DFT results

- Mn2PtPd5 (space group P4/mmm), +1.6% equibiaxial strain in (110): PBEsol density of states N(E) averaged over approximately EF ± 0.2 eV 1.056 states/eV per atom, spin polarization near the Fermi level 5.04 %, maximum spin magnetic moment on a single atom 3.848 Bohr magnetons, energy difference ΔE with respect to the unstrained lattice 7.219 meV per atom, average of the two in-plane principal stresses (tension taken as positive) 5.065 GPa
- CdI2-type vanadium(IV) telluride: PBE+D3(BJ) density of states N(E) averaged over approximately EF ± 0.2 eV 0.669 states/eV per atom, average vF 3.205 10⁵ m/s, spin polarization near the Fermi level 4.31 %, maximum spin magnetic moment on a single atom 0.775 Bohr magnetons
- L12 Fe3Ge: revPBE density of states N(E) averaged over approximately EF ± 0.2 eV 0.761 states/eV per atom, average vF 2.859 10⁵ m/s, spin polarization near the Fermi level -24.38 %, maximum spin magnetic moment on a single atom 2.329 Bohr magnetons; vs experimental value: ordered moment = 2.2 μB (for Fe, magnetization and Mossbauer spectroscopy)
- LaAlRu (space group Imma): LAK density of states N(E) averaged over approximately EF ± 0.2 eV 0.608 states/eV per atom
- CdCoO2 (space group R-3m): LDA+U (remark: doubtful: the run may have ended in a false, metastable or unconverged electronic or spin state) density of states N(E) averaged over approximately EF ± 0.2 eV 1.018 states/eV per atom, average vF 0.746 10⁵ m/s, spin polarization near the Fermi level -99.60 %
- RhRu2Al3 (space group P-3m1): PBE density of states N(E) averaged over approximately EF ± 0.2 eV 0.526 states/eV per atom, Drude plasma energy ħω_p averaged over directions 5.601 eV, in-plane Drude plasma frequency 5.697 eV, c-axis Drude plasma frequency 5.402 eV, directionally averaged resistivity–mean free path product 10.33 10⁻¹⁶ Ω m², resistivity–mean free path product in the basal plane 10.49 10⁻¹⁶ Ω m²
- Ni4GeSi3 (space group Pm), +1.6% equibiaxial strain in (001): LDA (VWN) density of states N(E) averaged over approximately EF ± 0.2 eV 0.281 states/eV per atom
- BaTi3O6 (space group P4/mmm): PBE density of states N(E) averaged over approximately EF ± 0.2 eV 0.364 states/eV per atom, spin polarization near the Fermi level 55.83 %, maximum spin magnetic moment on a single atom 1.465 Bohr magnetons
- BaHfP2 (space group R-3m), at a pressure of 1.5 GPa: PBEsol density of states N(E) averaged over approximately EF ± 0.2 eV 0.192 states/eV per atom, average vF 5.707 10⁵ m/s
- HfMoN2 (space group P-6m2): rSCAN density of states N(E) averaged over approximately EF ± 0.2 eV 0.254 states/eV per atom, average vF 2.274 10⁵ m/s
- CuPt (space group P4/mmm), at a pressure of 4.5 GPa: vdW-DF2 (remark: doubtful) density of states N(E) averaged over approximately EF ± 0.2 eV 0.817 states/eV per atom
- Sb4N5 (space group I4/m): LDA density of states N(E) averaged over approximately EF ± 0.2 eV 0.285 states/eV per atom
- Si2CGe (space group Pmn21): LDA density of states N(E) averaged over approximately EF ± 0.2 eV 0.131 states/eV per atom
- AuCuSn8 (space group C222), +3% shear strain between [100] and [001]: r2SCAN (remark: doubtful) density of states N(E) averaged over approximately EF ± 0.2 eV 0.413 states/eV per atom
- zinc blende indium monobismuthide: PBE (remark: doubtful) density of states N(E) averaged over approximately EF ± 0.2 eV 0.115 states/eV per atom
- TaNbCN (space group P4/mmm), -1.2% equibiaxial strain in (100): PBEsol density of states N(E) averaged over approximately EF ± 0.2 eV 0.391 states/eV per atom, average vF 8.650 10⁵ m/s, energy difference ΔE with respect to the unstrained lattice 6.561 meV per atom, average of the two in-plane principal stresses (tension taken as positive) -7.844 GPa
- NiFe (space group C2/m), +0.75% equibiaxial strain in (001): PBEsol density of states N(E) averaged over approximately EF ± 0.2 eV 0.858 states/eV per atom, average vF 3.006 10⁵ m/s, spin polarization near the Fermi level -59.38 %, maximum spin magnetic moment on a single atom 2.542 Bohr magnetons, energy difference ΔE with respect to the unstrained lattice 1.132 meV per atom, average of the two in-plane principal stresses (tension taken as positive) 2.330 GPa; vs experimental value: unstrained Fe0.5Ni0.5 (alloy, Fm-3m): ordered moment = 2.54 μB (single crystal, for Fe, 300 K, disordered, neutron scattering)
- In2AlNSb2 (space group I-4m2): PBE density of states N(E) averaged over approximately EF ± 0.2 eV 0.334 states/eV per atom
- Sn2PbSi5 (space group Pm), (001) in-plane biaxial strain of +3.6%, no out-of-plane cell relaxation: PBE density of states N(E) averaged over approximately EF ± 0.2 eV 0.048 states/eV per atom, energy difference ΔE with respect to the unstrained lattice 27.62 meV per atom, average of the two in-plane principal stresses (tension taken as positive) 4.283 GPa
- Ti3Ga (space group I4/mmm): PBEsol density of states N(E) averaged over approximately EF ± 0.2 eV 0.922 states/eV per atom, average vF 2.493 10⁵ m/s, polycrystalline shear modulus in the Voigt-Reuss-Hill approximation 67.27 GPa, E_VRH 171.5 GPa, E − E(P63/mmc) 13.16 meV per atom, νH 0.275
- VMoC2 (space group P4/mmm): PBE density of states N(E) averaged over approximately EF ± 0.2 eV 0.576 states/eV per atom, average vF 5.268 10⁵ m/s
- WP (space group I41md), +2% uniaxial strain along [100]: PBEsol density of states N(E) averaged over approximately EF ± 0.2 eV 0.524 states/eV per atom, average vF 4.861 10⁵ m/s, energy difference ΔE with respect to the unstrained lattice 5.004 meV per atom, stress along the uniaxial loading direction (positive for tension) 5.707 GPa
- Ta2RuN3 (space group P-6): optB88-vdW density of states N(E) averaged over approximately EF ± 0.2 eV 0.705 states/eV per atom
- PtCu2 (space group P-3m1), +1.5% biaxial strain in the (0001) plane, other dimensions held: SCAN density of states N(E) averaged over approximately EF ± 0.2 eV 0.366 states/eV per atom, average vF 8.295 10⁵ m/s